Q: What does DFT-LDA give for the (110) surface of SnGe (F-43m) (6.6 Å film, hydrogen-capped)?
A: The E_vac − E_CBM is 3.85 eV.

Task: estimate the PBEsol+D3 result for neutral V_S (next to 4 Cd) in Cd2HgS3 (P3m1, No. 156) (-1% biaxial strain in the (0001) plane (cubic {111}), 24-atom supercell, referenced to the pure elements) (remark: doubtful: it includes the strain energy of another functional's geometry).
Answer: formation energy E_f 3.58 eV

Q: What does r²SCAN give for alpha-PbO2-type GeO2 (Pbcn, No. 60)?
A: The mean atomic volume is 9.2 A^3/atom.
Experiment gives GeO2 (P42/mnm) a volume of 9.26 Å³/atom (diffraction).

Task: estimate the GGA-PBEsol result for the (010) surface of MgZn3S3Se (Cm) (3.9 Å film).
Answer: E_vac − E_CBM 3.20 eV

Q: What does PBE+D3(BJ) give for neutral V_In in InSb (P3m1, No. 156) (36-atom cell, In-rich growth conditions) (remark: doubtful: it includes the strain energy of another functional's geometry)?
A: The formation energy E_f is 2.49 eV.

Task: estimate the PBE+D3 result for TeO2 (P43212, No. 96) (remark: doubtful: it includes the strain energy of another functional's geometry).
Answer: formation energy from the elements -1.07 eV per atom
Experimentally, TeO2 (P43212) has a formation enthalpy of -322.7 kJ/mol.

Q: What does GGA-PBEsol give for the (110) surface of diamond cubic Si (Fd-3m, No. 227) (13.6 Å film with H-terminated surfaces) (remark: doubtful: it includes the strain energy of another functional's geometry)?
A: The surface formation energy with respect to the bulk and H2 molecules is 0.187 J m⁻².

Q: What does GGA-PBE give for rorisite (CaFCl) (P4/nmm)?
A: The elastic constant C44 is 27.70 GPa, the Poisson's ratio (Voigt–Reuss–Hill average) is 0.292, the longitudinal sound velocity vl (polycrystalline) is 5.074 km/s, the polycrystalline shear wave velocity is 2.750 km/s and the Debye temperature (elastic) is 350.5 K.

Task: estimate the DFT-LDA result for neutral V_Zn (site 1 of 2) in Mg2CdZn2O5 (Cm, No. 8) (30-atom cell, μi = μi(pure element)) (remark: doubtful: it includes the strain energy of another functional's geometry).
Answer: formation energy E_f 6.27 eV

Q: What does DFT-LDA give for the (100) surface of CuBiOTe (P4/nmm, No. 129) (8.1 Å thick) (remark: doubtful: the gap is so narrow that the bands may be crossed or inverted)?
A: The calculated smallest valence-to-conduction band gap at the same k-point is 0.236 eV.

Q: What does PET-MAD-S 1.6 (machine-learned potential) give for AlIn3Ga4As8 (P3m1, No. 156)?
A: The mean atomic volume is 24.9 A^3/atom.

Task: estimate the MS2 result for a (001)-cut slab of Fe (thickness ≈ 13 Å).
Answer: DOS within ~0.2 eV of EF 0.969 states/eV per atom, spin polarisation near the Fermi level 8.10 % and maximum spin magnetic moment on a single atom 3.040 μ_B

Q: What does HSE06@PBE give for the (10-10) surface of layered hexagonal AlN (P63/mmc, No. 194) (8.6 Å thick)?
A: The ionization potential is 5.59 eV.
As measured, AlN (P63mc) has an ionisation energy of 9.5 eV (air-exposed epitaxial film, unchanged after sputter and anneal, synchrotron ARUPS).

Q: What does GGA-PBEsol give for Hf_Zr in cubic Laves phase ZrV2 (25% Hf doping)?
A: The lattice constant a is 7.247 angstrom, the average distance from the impurity site to the 16 nearest atoms is 3.026 angstrom and the atomic volume change ΔΩ/Ω0 is -0.391 %.

Q: What does GGA-PBEsol give for AgBiTeCl2 (Cmcm, No. 63)?
A: The me* is 0.26 m₀.

Task: estimate the PET-MAD-S 1.6+D3(BJ) (machine-learned potential) result for Sb7AsS12 (Pm, No. 6).
Answer: mean atomic volume 24.2 A^3/atom